DFT results

Calculations on BiNa2K (space group Fm-3m) with DFT-LDA yield an average volume per atom of 28 Å3/atom.
With PET-MAD-S 1.6 (machine-learned potential), we obtain for Al4BP5 (space group I-4m2) an average volume per atom of 19 Å3/atom.
With SG4, we obtain for ZrKF5 (space group Immm) ((001)-plane biaxial strain: -0.5%) an average volume per atom of 20 Å3/atom. In the lab, unstrained ZrKF5 (P-1) shows a volume of 13.64 Å³/atom (293 K, diffraction).
Calculations on Sn3Si7 (space group I-4m2) (+3% axial strain in the [110] direction) with GFN1-xTB (tight binding) yield an average volume per atom of 25 Å3/atom.
With r²SCAN+D3(BJ)-ATM+SOC, we obtain for AgTa8 (space group I4/mmm) an average volume per atom of 18 Å3/atom.
Calculations on Cu2SiTeS2 (space group Cc) with HSE06 hybrid DFT yield an average volume per atom of 20 Å3/atom.
With HSE06 hybrid DFT, we obtain for Zr2NbCo2 (space group Immm) (+2.4% biaxial strain in the (001) plane) an average volume per atom of 17 Å3/atom.
Calculations on zinc-blende CdSe (space group F-43m) with vdW-DF-cx yield an average volume per atom of 28 Å3/atom. Measurements on CdSe (P63mc) find a volume of 28.05 Å³/atom (diffraction).
With r2SCAN meta-GGA, we obtain for GaInCa6O2 (space group Fm-3m) (pressurized to 4 GPa) an average volume per atom of 21 Å3/atom.
Calculations on Al3RhPtRu (space group Amm2) with PET-MAD-S 1.6 (machine-learned potential) yield an average volume per atom of 14 Å3/atom.
Calculations on Al2B5N6P (space group R3m) ((0001)-plane biaxial strain: +1.5%) with PET-OMat-S (machine-learned potential) yield an average volume per atom of 8 Å3/atom.
Calculations on stannite-type copper zinc tin sulphide with DFT (PBEsol) yield an average volume per atom of 19 Å3/atom. As measured, Cu2ZnSnS4 (I-4) has a volume of 20.02 Å³/atom (293 K, diffraction).